DFT results

Formula & Symmetry & System & Theory & Remark & Result & experimental value \\
\hline
Pb₂NbHfO₆ & P4/mmm & - & optB86b-vdW & doubtful: it includes the strain energy of another functional's geometry & ΔEf -2.45 eV/atom & - \\
In₅P₄As & R3m & under biaxial strain of +1.5% in the (0001) plane & GFN1-xTB (tight binding) & - & average volume per atom 27.3 Å3/atom & - \\
ScInN₂ & R-3m & under biaxial strain of +2.4% in the (0001) plane & DFT-PBEsol & - & a 3.330 angstrom; c lattice constant 15.36 angstrom; crystal density 6.344 g/cm^3; avg. NN distance rNN 2.291 angstrom; d_min(Sc–first shell) 2.272 angstrom; distance from Sc to its farthest first-shell neighbor 2.272 angstrom & - \\
6H-silicon carbide & P6₃mc & under biaxial strain of -0.8% in the (0001) plane & mBJ & - & me* 0.63 m_e & unstrained SiC (6H, P63mc): electron mass 0.69 m_e \\
FeCoB2 & Amm2 & -1% uniaxial strain along [100] & DFT (LDA) & - & net spin moment 0.20 Bohr magnetons per atom & - \\
zinc-blende aluminum arsenide & - & under biaxial strain of -1.6% in the (110) plane & DFT-PBEsol & doubtful: the result may have an error that comes from the set-up or the analysis & me* 0.32 m_e & unstrained AlAs (zincblende, F-43m): electron mass 0.35 m_e (X minimum) \\
TiTaRe₂ & Pmmm & under biaxial strain of -1% in the (010) plane & DFT-r2SCAN & - & DOS within ~0.2 eV of EF 0.451 states/eV per atom; Fermi velocity averaged over the Fermi surface 6.448 10⁵ m/s & - \\
Mg₆S₄TeSe & P3 & under biaxial strain of -3.6% in the (0001) plane & PBE0@PBE & - & computed min. direct gap 4.177 eV & - \\
TeSe & P3₂21 & - & PBE+D3(BJ) & doubtful: the gap is so narrow that the bands may be crossed or inverted & computed min. direct gap 0.135 eV & Se0.5Te0.5 (alloy, P3121): optical gap 0.75 eV (approximate, nominal composition, optical absorption) \\
Pb₄STe₃ & Pm & - & DFT-PBEsol & - & ΔEf -0.39 eV/atom & - \\
wurtzite aluminum antimonide & P6₃mc & - & DFT-PBEsol & - & average volume per atom 29.2 Å3/atom & AlSb (F-43m): volume 28.86 Å³/atom (diffraction) \\
PbZnI₄ & P3m1 & under biaxial strain of -2.4% in the (0001) plane & PBE+D3(BJ) & - & average volume per atom 34.9 Å3/atom & - \\
AuAg₃In₂ & P-6m2 & under 8 GPa & DFT-PBEsol & - & a 4.633 angstrom; c lattice constant 5.597 angstrom; crystal density 11.97 g/cm^3; avg. NN distance rNN 2.707 angstrom; d_min(In–first shell) 2.675 angstrom; distance from In to its farthest first-shell neighbor 3.025 angstrom & - \\
Se (selenium) & P3₁21 & under biaxial strain of -0.8% in the (0001) plane & PBE+D3(BJ) & - & strain-induced change in total energy 0.383 meV/atom; mean biaxial stress (tension positive) -0.255 GPa & - \\
vacancy-ordered double perovskite potassium hexachlorotitanate & Fm-3m & - & DFT-PBEsol & - & static dielectric constant ε0 10.8 & - \\
Ti6AlSiC4 & P-6m2 & +2% biaxial strain in the (0001) plane & DFT-PBEsol & - & DOS within ~0.4 eV of EF 0.305 states/eV per atom; strain-induced change in total energy 11.74 meV/atom; mean biaxial stress (tension positive) 7.831 GPa & - \\
NaGaSeTe & P-6m2 & - & PBE+D3(BJ) & - & DOS within ~0.2 eV of EF 1.080 states/eV per atom & - \\
Y₂Sc₃N₅ & C2/m & [100] axis strained uniaxially by -0.8% & DFT-PBEsol & - & a 10.79 angstrom; length of lattice vector b 3.277 angstrom; c lattice constant 8.024 angstrom; crystal density 5.129 g/cm^3; avg. NN distance rNN 2.265 angstrom; d_min(N–first shell) 2.241 angstrom & - \\
α-tungsten diphosphide & - & - & DFT-r2SCAN & - & d_min(P–first shell) 2.190 angstrom; distance from P to its farthest first-shell neighbor 2.745 angstrom & - \\
BeGeS₃ & R3m & under biaxial strain of -0.8% in the (0001) plane & DFT-PBEsol & - & computed min. direct gap 1.053 eV & - \\
TaNO & C2/m & [100] axis strained uniaxially by -1.6% & MACE-MPA-0 (machine-learned potential) & - & average volume per atom 13.8 Å3/atom & unstrained TaNO (C2/m): volume 13.51 Å³/atom (diffraction) \\
wurtzite gallium nitride & - & under biaxial strain of +4.5% in the (0001) plane & DFT-PBE & - & computed energy gap 1.13 eV & unstrained GaN (wurtzite, P63mc): band gap 3.5 eV (300 K) \\
MgZn4S5 & R3m & -3.6% uniaxial strain along [11-20] & CHGNet 0.3.0 (machine-learned potential) & - & average volume per atom 20.5 Å3/atom & - \\
CsCrP₂Se₇ & C2 & under 0.5 GPa & DFT-PBE & - & largest local magnetic moment (spin contribution) 2.835 μB & - \\